Computed values

1. Bi$_{2}$Si$_{2}$O$_{7}$ [C2/m, No. 12], -0.5% (001) biaxial strain: evGW0@r2SCAN theoretical E$_{gap}$ 4.07 eV
2. CoPtBr$_{6}$ [C2/m, No. 12], without spin polarization: r2SCAN theoretical E$_{gap}$ 0.00 eV
3. MgGaScSe2STe [P1], on the lattice of MgGaAlSe2STe: revTPSS theoretical E$_{gap}$ 1.57 eV
4. Rb$_{2}$Sc$_{2}$Sb$_{2}$S [I4/mmm, No. 139], lattice fixed to that of Rb$_{2}$Sc$_{2}$Bi$_{2}$S: LAK theoretical E$_{gap}$ 0.00 eV
5. delafossite silver indium oxide [R$\bar{3}$m, No. 166], [11$\bar{2}$0]–[0001] shear strain: +2.4%: BLYP+D3 theoretical E$_{gap}$ 0.37 eV [experiment: unstrained AgInO2 (3-layer polytype, R-3m): band gap = 2.05 eV (powder, diffuse reflectance)]
6. HfNbSe$_{4}$ [P$\bar{3}$m1, No. 164]: HISS theoretical E$_{gap}$ 0.00 eV
7. C$_{18}$H$_{10}$Br$_{2}$N$_{2}$O$_{4}$ [P2$_{1}$/c, No. 14]: PBEsol+D3 theoretical E$_{gap}$ 0.00 eV
8. Mg$_{2}$Hf$_{2}$SnO$_{8}$ [C2/m, No. 12]: HSE06 theoretical E$_{gap}$ 5.41 eV
9. TaPt$_{2}$Al$_{5}$ [I4/mmm, No. 139], lattice fixed to that of TaNi$_{2}$Al$_{5}$: HSE06 theoretical E$_{gap}$ 0.00 eV
10. bismuth indate [Pna2$_{1}$, No. 33], +2.25% (100) biaxial strain: mBJ theoretical E$_{gap}$ 3.98 eV
11. LuAlH6 [R-3m], at 8 GPa: r2SCAN theoretical E$_{gap}$ 2.67 eV
12. Ti$_{4}$NbW$_{3}$Cu$_{4}$ [Amm2, No. 38]: HSE12s theoretical E$_{gap}$ 0.00 eV
13. TiNiGe [P$\bar{6}$2m, No. 189], -0.8% (10$\bar{1}$0) biaxial strain: optPBE-vdW theoretical E$_{gap}$ 0.00 eV
14. cubic double perovskite lead scandium tantalate: MS2 theoretical E$_{gap}$ 2.57 eV
15. La$_{4}$Pt$_{2}$Pd$_{2}$As$_{3}$P [C2, No. 5], +2% equibiaxial strain in (001), other strain components zero: HSE06 theoretical E$_{gap}$ 0.00 eV
16. Al4W2Mo3 [P-3m1]: PBEsol theoretical E$_{gap}$ 0.00 eV
17. C20H12N4S4 [C2/c], at 1 GPa: DD-RSH-CAM theoretical E$_{gap}$ 2.42 eV
18. AgCdGaTe$_{3}$ [Cc, No. 9]: mTASK theoretical E$_{gap}$ 0.87 eV
19. ScHfNO$_{2}$ [I2$_{1}$2$_{1}$2$_{1}$, No. 24], +2% equibiaxial strain in (001), other strain components zero: mBEEF theoretical E$_{gap}$ 2.70 eV
20. TaNb2C3 [Immm], at 3 GPa: r2SCAN theoretical E$_{gap}$ 0.00 eV
21. nickel pyrovanadate [C2/c, No. 15], lattice fixed to that of Zn$_{2}$V$_{2}$O$_{7}$: r2SCAN theoretical E$_{gap}$ 1.44 eV
22. Ca$_{2}$NbN$_{3}$ [C2/c, No. 15]: optB86b-vdW theoretical E$_{gap}$ 2.34 eV
23. TiNbSb [P4/nmm, No. 129]: vdW-DF-cx theoretical E$_{gap}$ 0.00 eV
24. Mn3Se4 [P63/m]: r2SCAN theoretical E$_{gap}$ 0.00 eV